α-germanium(II) telluride [R3m], -1% biaxial strain in the (0001) plane / PET-OMat-S (machine-learned potential) / volume per atom: 28.2 A^3/atom; vs lab value: unstrained GeTe (Fm-3m): volume 27.16 Å³/atom (diffraction)